First-principles data

Measurements on CsCl (Fm-3m) at ambient pressure find a volume of 43.24 Å³/atom (diffraction). According to DFT-PBE, beta-CsCl (pressure: 6 GPa) has an average volume per atom of 34.3 A^3/atom. At the DFT-PBE level, Ni₂CoPd (P4/mmm) shows an average volume per atom of 12.1 A^3/atom. At the DFT-r2SCAN level, Ba₂TiVS₆ (P-3m1) shows a net spin moment of 0.06 μB/atom. Experimentally, HgO (Imm2) has a = 3.311, b = 5.526, c = 3.526 Å (diffraction, on the paper's own axes). Experimentally, HgO (Pnma) has a density of 11.14 g/cm³ (293 K, red form). At the PBE+D3(BJ) level, HgO (Imm2) (remark: doubtful) shows a theoretical density of 10.28 g cm⁻³, an average distance from each atom to its closest neighbor of 2.169 Å, a lattice parameter c of 4.595 Å and a smallest separation between any mercury atom and another atom of 2.169 Å. According to PET-OMat-S (machine-learned potential), hcp Ni (+3% biaxial strain parallel to (0001), zero out-of-plane strain) (remark: without LO-TO splitting) has a highest-frequency Γ mode without LO–TO splitting of 267 cm^-1. According to EAM (force field), Ti₂W₃ (Fmmm) (under biaxial strain of -1.5% in the (010) plane) has an average volume per atom of 16.2 A^3/atom. According to PET-OMat-S (machine-learned potential), Ni4AgCuSn2 (R-3m) has an elastic stiffness constant C11 of 224.5 GPa, an elastic stiffness constant C12 of 114.2 GPa, an elastic stiffness constant C13 of 88.89 GPa, an elastic stiffness constant C33 of 230.6 GPa and an elastic stiffness constant C44 of 24.90 GPa. At the r2SCAN+D3(BJ) level, Mg₄PbP₂Sb₂ (P4/mmm) (remark: doubtful: it includes the strain energy of another functional's geometry) shows an E_form of -0.29 eV per atom. At the MACE-MPA-0 (machine-learned potential) level, Al₂InN₃ (Cmc2₁) (+3% biaxial strain parallel to (001), zero out-of-plane strain) shows an E(ε) − E(0) of 28.11 meV atom⁻¹ and a mean in-plane normal stress in the tension-positive convention of 11.23 GPa. According to PW91, HfWN (Cmmm) (remark: doubtful: it includes the strain energy of another functional's geometry) has an E_form of -0.65 eV per atom. At the DFT-r2SCAN level, ordered Zn₀.₅Hg₀.₅Te (P4/mmm) shows an E_form of -0.11 eV per atom. Experiment gives Nb (Im-3m) a volume of 18.07 Å³/atom (diffraction). According to DFT-PBE, bcc Nb has an average volume per atom of 18.0 A^3/atom. According to DFT-PBEsol, ordered In₀.₂Ga₀.₄Al₀.₄As (Cm) (uniaxial [010] strain of +2%, laterally clamped) has a hole eff. mass (directional harmonic avg.) of 0.084 m0, an E(ε) − E(0) of 3.804 meV atom⁻¹ and a uniaxial stress (tension positive) of 2.289 GPa. At the DFT-PBE level, GaAl (P-3m1) (+3.6% biaxial strain in the (0001) plane) shows a unit-cell parameter a of 3.025 Å, a lattice parameter c of 13.73 Å, a theoretical density of 4.428 g cm⁻³, an average distance from each atom to its closest neighbor of 2.858 Å, a smallest first-neighbour distance of aluminum of 2.822 Å and a longest Al bond length in the first coordination shell of 3.025 Å. At the PBE+D4 level, Li₂AuAs (Fm-3m) shows a lowest q = 0 optical phonon frequency ν_opt (minus sign if imaginary) of 91.90 cm^-1. At the PET-MAD-S 1.6 (machine-learned potential) level, K₄SnS₄ (P-43m) (under biaxial strain of -0.75% in the (001) plane) shows an E(ε) − E(0) of 0.453 meV atom⁻¹ and a mean in-plane normal stress in the tension-positive convention of -0.336 GPa. According to DFT (LDA), Cu2InGaO4 (Pmma) (+3% uniaxial strain along [001]) (remark: doubtful: the gap is so narrow that the bands may be crossed or inverted) has a calculated E_g^dir of 0.232 eV. According to MACE-MPA-0 (machine-learned potential), LiSbS₂ (C2/c) has an average volume per atom of 21.5 A^3/atom. At the MACE-MPA-0 (machine-learned potential) level, Ge₆SSe₂Te₃ (C2) (under biaxial strain of +0.5% in the (001) plane) shows an average volume per atom of 25.7 A^3/atom. According to mBJ, NaAgH₂O₂ (P2₁2₁2) has a calculated VBM–CBM gap of 2.48 eV. According to DFT-PBEsol, ordered In₀.₅Al₀.₅N (P3m1) (uniaxial [0001] strain of +1.5%) has an average volume per atom of 13.0 A^3/atom. According to DFT-PBEsol, MoAg₆ (Fm-3m) (with the lattice vectors of MoHg₆) has an average distance from each atom to its closest neighbor of 2.996 Å and a mean distance between the silver site and the 10 closest atoms of 2.996 Å. At the GFN1-xTB (tight binding) level, Ru3IrO8 (Cmmm) (-2% biaxial strain in the (010) plane) shows an average volume per atom of 10.6 A^3/atom. According to DFT-r2SCAN, Ti2NbCo9 (Cmmm) (+2.4% uniaxial strain along [100]) has a calculated VBM–CBM gap of 0.00 eV. According to MACE-MPA-0+D3(BJ) (machine-learned potential), Y2InN3 (C2/c) has an energy relative to the Immm ordering of -5.107 meV atom⁻¹. At the DFT-r2SCAN level, ordered In₀.₈Ga₀.₂As₀.₂Sb₀.₈ (Cm) shows an average volume per atom of 32.5 A^3/atom. At the DFT-r2SCAN level, ordered Ge₀.₃₇₅Si₀.₆₂₅ (Amm2) (uniaxial [010] strain of -2.4%, laterally clamped) shows a lowest q = 0 optical phonon frequency ν_opt (minus sign if imaginary) of 78.27 cm^-1. According to GW (G0W0@PBE), ordered Sc₀.₂₅In₀.₂₅Al₀.₅N (Pm) has a calculated E_g^dir of 3.271 eV. According to DFT-PBEsol, Be₂TaVC₂ (P-6m2) (under biaxial strain of +0.75% in the (10-10) plane) has a lattice parameter c of 6.309 Å, a theoretical density of 8.771 g cm⁻³, an average distance from each atom to its closest neighbor of 1.963 Å, a smallest first-neighbour distance of vanadium of 2.298 Å, a longest V bond length in the first coordination shell of 2.382 Å and a strain perpendicular to the (10-10) plane of -0.462 %. According to PET-OMat-S (machine-learned potential), Sc₃V₃N₈ (P-6) has a lowest q = 0 optical phonon frequency ν_opt (minus sign if imaginary) of 75.91 cm^-1. When unstrained BP (F-43m) is measured, the volume is 11.77 Å³/atom (diffraction). According to DFT-PBE, c-BP (under biaxial strain of -1.5% in the (111) plane) has an average volume per atom of 11.4 A^3/atom. According to DFT-PBEsol, Au₃In₂Sn (C2/m) has an E_form of -0.10 eV per atom.